Computed values

With PET-MAD-S 1.6+D3(BJ) (machine-learned potential), we obtain for O3-NaCoO2 (space group R-3m, #166) (ε_biax = +1% in the (0001) plane) a lattice thermal conductivity (κxx + κyy + κzz)/3 at 300 K of 40.71 W/mK, a κL (⊥ c, 300 K) of 53.74 W/mK, a lattice thermal conductivity κL along c at 300 K of 14.64 W/mK and an average lattice thermal conductivity of the isotopically pure crystal at 300 K of 40.73 W/mK. In the lab, unstrained NaCoO2 (R-3m) shows a thermal conductivity of 37 W/(m K) (in the basal plane, 300 K).
With DFT (PBEsol), we obtain for monoclinic PdSeO4 (space group C2/c, #15) (remark: doubtful) a lattice thermal conductivity (κxx + κyy + κzz)/3 at 300 K of 5.476 W/mK and an average lattice thermal conductivity of the isotopically pure crystal at 300 K of 5.509 W/mK.
Calculations on cubic magnesium zinc oxide Mg3ZnO4 (space group Pm-3m, #221) (ε_biax = +1% in the (001) plane) with PET-MAD-S 1.6 (machine-learned potential) yield a lattice thermal conductivity (κxx + κyy + κzz)/3 at 300 K of 16.25 W/mK, a κL (⊥ c, 300 K) of 15.66 W/mK, a lattice thermal conductivity κL along c at 300 K of 17.41 W/mK and an average lattice thermal conductivity of the isotopically pure crystal at 300 K of 16.77 W/mK.
With PET-OMat-S (machine-learned potential), we obtain for rhombohedral indium aluminum nitride InAlN2 (space group R3m, #160) (ε_biax = +0.8% in the (10-10) plane) a lattice thermal conductivity (κxx + κyy + κzz)/3 at 300 K of 69.57 W/mK, a κL (⊥ c, 300 K) of 75.34 W/mK, a lattice thermal conductivity κL along c at 300 K of 58.02 W/mK and an average lattice thermal conductivity of the isotopically pure crystal at 300 K of 70.30 W/mK.
Calculations on orthorhombic cadmium mercury zinc selenide CdHg2Zn3Se6 (space group Pmm2, #25) with PET-OMat-S+D3(BJ) (machine-learned potential) yield a lattice thermal conductivity (κxx + κyy + κzz)/3 at 300 K of 1.195 W/mK and an average lattice thermal conductivity of the isotopically pure crystal at 300 K of 1.210 W/mK.
With DFT (r2SCAN), we obtain for tetragonal magnesium zinc oxide Mg5ZnO6 (space group P4/mmm, #123) (under 6 GPa) a lattice thermal conductivity (κxx + κyy + κzz)/3 at 300 K of 30.71 W/mK, a κL (⊥ c, 300 K) of 35.70 W/mK, a lattice thermal conductivity κL along c at 300 K of 20.73 W/mK and an average lattice thermal conductivity of the isotopically pure crystal at 300 K of 32.88 W/mK.
With PET-OMat-S+D3(BJ) (machine-learned potential), we obtain for tetragonal Ga8As7Sb (space group P-4m2, #115) a lattice thermal conductivity (κxx + κyy + κzz)/3 at 300 K of 21.43 W/mK, a κL (⊥ c, 300 K) of 21.43 W/mK, a lattice thermal conductivity κL along c at 300 K of 21.43 W/mK and an average lattice thermal conductivity of the isotopically pure crystal at 300 K of 21.78 W/mK.
With DFT (r2SCAN), we obtain for tetragonal magnesium zinc telluride MgZnTe2 (space group P-4m2, #115) (+2.4% uniaxial strain parallel to [001]) a lattice thermal conductivity (κxx + κyy + κzz)/3 at 300 K of 11.98 W/mK, a κL (⊥ c, 300 K) of 12.36 W/mK, a lattice thermal conductivity κL along c at 300 K of 11.21 W/mK and an average lattice thermal conductivity of the isotopically pure crystal at 300 K of 12.49 W/mK.
Calculations on hawleyite (CdS) with PET-OMat-S (machine-learned potential) yield a lattice thermal conductivity (κxx + κyy + κzz)/3 at 300 K of 17.51 W/mK and an average lattice thermal conductivity of the isotopically pure crystal at 300 K of 18.42 W/mK. Measurements on CdS (phase not stated) find a thermal conductivity of 0.16 W/(cm K) (300 K, lattice part).
Calculations on tetragonal cadmium phosphide CdP2 (space group I4_122, #98) with DFT (PBEsol) yield a lattice thermal conductivity (κxx + κyy + κzz)/3 at 300 K of 5.124 W/mK, a κL (⊥ c, 300 K) of 4.148 W/mK, a lattice thermal conductivity κL along c at 300 K of 7.078 W/mK and an average lattice thermal conductivity of the isotopically pure crystal at 300 K of 5.205 W/mK. In experiments on CdP2 (P43212), the thermal conductivity is 15 W/(m K) (single crystal, 300 K).
Calculations on zircon-type LuPO4 (space group I4_1/amd, #141) (-1.5% uniaxial strain parallel to [001]) with PET-OMat-S (machine-learned potential) yield a lattice thermal conductivity (κxx + κyy + κzz)/3 at 300 K of 12.42 W/mK, a κL (⊥ c, 300 K) of 10.38 W/mK, a lattice thermal conductivity κL along c at 300 K of 16.50 W/mK and an average lattice thermal conductivity of the isotopically pure crystal at 300 K of 12.44 W/mK. When unstrained LuPO4 (I41/amd) is measured, the thermal conductivity is 11.97 W/(m K) (polycrystal, 98% dense, 293 K, from thermal diffusivity and specific heat).
With DFT (r2SCAN), we obtain for rhombohedral gallium aluminum nitride GaAl4N5 (space group R3m, #160) (under 8 GPa) a lattice thermal conductivity (κxx + κyy + κzz)/3 at 300 K of 165.7 W/mK, a κL (⊥ c, 300 K) of 211.1 W/mK and an average lattice thermal conductivity of the isotopically pure crystal at 300 K of 172.7 W/mK.
Calculations on monoclinic lithium zirconium oxide Li2ZrO3 (space group C2/c, #15) with PET-OMAD-S (machine-learned potential) yield a lattice thermal conductivity (κxx + κyy + κzz)/3 at 300 K of 8.423 W/mK and an average lattice thermal conductivity of the isotopically pure crystal at 300 K of 8.567 W/mK.
Calculations on zinc blende InN (ε_biax = +1.2% in the (001) plane) with PET-OMAD-S+D3(BJ) (machine-learned potential) yield a lattice thermal conductivity (κxx + κyy + κzz)/3 at 300 K of 100.6 W/mK, a κL (⊥ c, 300 K) of 101.0 W/mK, a lattice thermal conductivity κL along c at 300 K of 99.80 W/mK and an average lattice thermal conductivity of the isotopically pure crystal at 300 K of 101.6 W/mK. When unstrained InN (P63mc) is measured, the thermal conductivity is 120 W/(m K) (295 K). When unstrained InN (wurtzite, P63mc) is measured, the thermal conductivity is 1 W/(cm K) (300 K).
With DFT (PBEsol), we obtain for beta-cristobalite SiO2 (space group I-42d, #122) (remark: doubtful: two programs disagree under PBEsol) a lattice thermal conductivity (κxx + κyy + κzz)/3 at 300 K of 8.541 W/mK, a κL (⊥ c, 300 K) of 8.674 W/mK, a lattice thermal conductivity κL along c at 300 K of 8.276 W/mK and an average lattice thermal conductivity of the isotopically pure crystal at 300 K of 8.554 W/mK. In the lab, SiO2 (amorphous, fused quartz glass) shows a thermal conductivity of 1.4 W/(m K). In the lab, SiO2 (hexagonal) shows a thermal conductivity of 13 W/(m K) (along c, 298 K). In the lab, SiO2 (low quartz, P3121) shows a thermal conductivity of 6 W/(m K) (single crystal, in the basal plane, 298 K).
Calculations on trigonal indium aluminum nitride In2AlN3 (space group P3m1, #156) (under 10 GPa) with PET-OMAD-S (machine-learned potential) yield a lattice thermal conductivity (κxx + κyy + κzz)/3 at 300 K of 55.53 W/mK, a κL (⊥ c, 300 K) of 65.08 W/mK, a lattice thermal conductivity κL along c at 300 K of 36.45 W/mK and an average lattice thermal conductivity of the isotopically pure crystal at 300 K of 55.86 W/mK.
With DFT (r2SCAN), we obtain for rhombohedral lead zirconium oxide PbZrO3 (space group R-3, #148) (remark: doubtful: two programs disagree under PBEsol) a lattice thermal conductivity (κxx + κyy + κzz)/3 at 300 K of 5.848 W/mK, a κL (⊥ c, 300 K) of 8.222 W/mK and an average lattice thermal conductivity of the isotopically pure crystal at 300 K of 5.869 W/mK. As measured, PbZrO3 (Pbam) has a thermal conductivity of 0.0136 W/(cm K) (ceramic, 345.2 K, 74.5% dense, measured in vacuum).
Calculations on tetragonal SrMg5N2Sb2 (space group I4/mmm, #139) with PET-OMat-S+D3(BJ) (machine-learned potential) yield a lattice thermal conductivity (κxx + κyy + κzz)/3 at 300 K of 3.909 W/mK, a κL (⊥ c, 300 K) of 4.228 W/mK, a lattice thermal conductivity κL along c at 300 K of 3.271 W/mK and an average lattice thermal conductivity of the isotopically pure crystal at 300 K of 3.951 W/mK.
Calculations on wurtzite GaSb (space group P63mc) with PET-OMAD-S (machine-learned potential) yield a lattice thermal conductivity (κxx + κyy + κzz)/3 at 300 K of 22.89 W/mK, a κL (⊥ c, 300 K) of 22.92 W/mK, a lattice thermal conductivity κL along c at 300 K of 22.82 W/mK and an average lattice thermal conductivity of the isotopically pure crystal at 300 K of 23.32 W/mK. In the lab, GaSb (zincblende, F-43m) shows a thermal conductivity of 0.35 W/(cm K) (300 K), a thermal conductivity of 0.33 W/(cm K) and a thermal conductivity of 32 W/(m K) (single crystal, 300 K).
Calculations on orthorhombic GaAl2P2As (space group Imm2, #44) with PET-OMAD-S+D3(BJ) (machine-learned potential) yield a lattice thermal conductivity (κxx + κyy + κzz)/3 at 300 K of 29.30 W/mK and an average lattice thermal conductivity of the isotopically pure crystal at 300 K of 29.70 W/mK.
Calculations on cubic calcium magnesium silicide Ca7MgSi4 (space group P-43m, #215) with DFT (PBEsol) yield a lattice thermal conductivity (κxx + κyy + κzz)/3 at 300 K of 3.332 W/mK and an average lattice thermal conductivity of the isotopically pure crystal at 300 K of 3.368 W/mK.
Calculations on HP3-SiS2 with DFT (PBEsol) yield a lattice thermal conductivity (κxx + κyy + κzz)/3 at 300 K of 10.47 W/mK, a κL (⊥ c, 300 K) of 9.447 W/mK, a lattice thermal conductivity κL along c at 300 K of 12.53 W/mK and an average lattice thermal conductivity of the isotopically pure crystal at 300 K of 10.63 W/mK.
Calculations on trigonal sodium lanthanum selenide NaLaSe2 (space group P-3m1, #164) with DFT (r2SCAN) yield a lattice thermal conductivity (κxx + κyy + κzz)/3 at 300 K of 1.991 W/mK, a κL (⊥ c, 300 K) of 2.543 W/mK, a lattice thermal conductivity κL along c at 300 K of 0.888 W/mK and an average lattice thermal conductivity of the isotopically pure crystal at 300 K of 2.004 W/mK.
With DFT (PBEsol), we obtain for B4 MgO a lattice thermal conductivity (κxx + κyy + κzz)/3 at 300 K of 96.61 W/mK, a κL (⊥ c, 300 K) of 87.98 W/mK, a lattice thermal conductivity κL along c at 300 K of 113.9 W/mK and an average lattice thermal conductivity of the isotopically pure crystal at 300 K of 106.1 W/mK. As measured, MgO (Fm-3m) has a thermal conductivity of 36 W/(m K) (approximate value) and a thermal conductivity of 40 W/(m K) (298 K). As measured, MgO (NaCl structure, Fm-3m) has a thermal conductivity of 37 W/(m K).
With PET-OMat-S (machine-learned potential), we obtain for full-Heusler TaFe2Al (space group Fm-3m) (+0.8% biaxial strain in the (110) plane) a lattice thermal conductivity (κxx + κyy + κzz)/3 at 300 K of 26.41 W/mK and an average lattice thermal conductivity of the isotopically pure crystal at 300 K of 26.72 W/mK.
With DFT (r2SCAN), we obtain for tetragonal calcium magnesium selenide CaMgSe2 (space group P-4m2, #115) a lattice thermal conductivity (κxx + κyy + κzz)/3 at 300 K of 6.798 W/mK, a κL (⊥ c, 300 K) of 8.074 W/mK, a lattice thermal conductivity κL along c at 300 K of 4.245 W/mK and an average lattice thermal conductivity of the isotopically pure crystal at 300 K of 7.006 W/mK.
Calculations on MgSiN2 (space group R3m) with PET-OMat-S (machine-learned potential) yield a lattice thermal conductivity (κxx + κyy + κzz)/3 at 300 K of 51.00 W/mK, a κL (⊥ c, 300 K) of 56.44 W/mK, a lattice thermal conductivity κL along c at 300 K of 40.10 W/mK and an average lattice thermal conductivity of the isotopically pure crystal at 300 K of 54.05 W/mK. In experiments on MgSiN2 (Pna21), the thermal conductivity is 21.9 W/(m K) (ceramic), the thermal conductivity is 23 W/(m K) (ceramic, 300 K) and the thermal conductivity is 23 W/(m K) (polycrystal, 300 K).
With DFT (PBEsol), we obtain for alpha-CaF2 a lattice thermal conductivity (κxx + κyy + κzz)/3 at 300 K of 8.792 W/mK and an average lattice thermal conductivity of the isotopically pure crystal at 300 K of 8.831 W/mK. Experimentally, CaF2 (Fm-3m) has a thermal conductivity of 9.71 W/(m K) (298 K).
With PET-OMat-S+D3(BJ) (machine-learned potential), we obtain for cubic Mg3NBi (space group Pm-3m, #221) (under 15 GPa) a lattice thermal conductivity (κxx + κyy + κzz)/3 at 300 K of 12.91 W/mK and an average lattice thermal conductivity of the isotopically pure crystal at 300 K of 13.52 W/mK.
Calculations on trigonal zirconium tin sulfide ZrSnS4 (space group P3m1, #156) ((1,1) superlattice) with PET-OMat-S+D3(BJ) (machine-learned potential) yield a lattice thermal conductivity (κxx + κyy + κzz)/3 at 300 K of 8.974 W/mK, a κL (⊥ c, 300 K) of 12.70 W/mK, a lattice thermal conductivity κL along c at 300 K of 1.530 W/mK and an average lattice thermal conductivity of the isotopically pure crystal at 300 K of 9.173 W/mK.
Calculations on rhombohedral GeSiC2 (space group R3m, #160) with PET-OMAD-S+D3(BJ) (machine-learned potential) yield a lattice thermal conductivity (κxx + κyy + κzz)/3 at 300 K of 194.8 W/mK, a κL (⊥ c, 300 K) of 220.4 W/mK, a lattice thermal conductivity κL along c at 300 K of 143.5 W/mK and an average lattice thermal conductivity of the isotopically pure crystal at 300 K of 263.4 W/mK.
Calculations on Al3P2N (space group I-4m2) with PET-OMat-S (machine-learned potential) (remark: doubtful) yield a lattice thermal conductivity (κxx + κyy + κzz)/3 at 300 K of 33.39 W/mK, a κL (⊥ c, 300 K) of 37.48 W/mK and an average lattice thermal conductivity of the isotopically pure crystal at 300 K of 33.39 W/mK.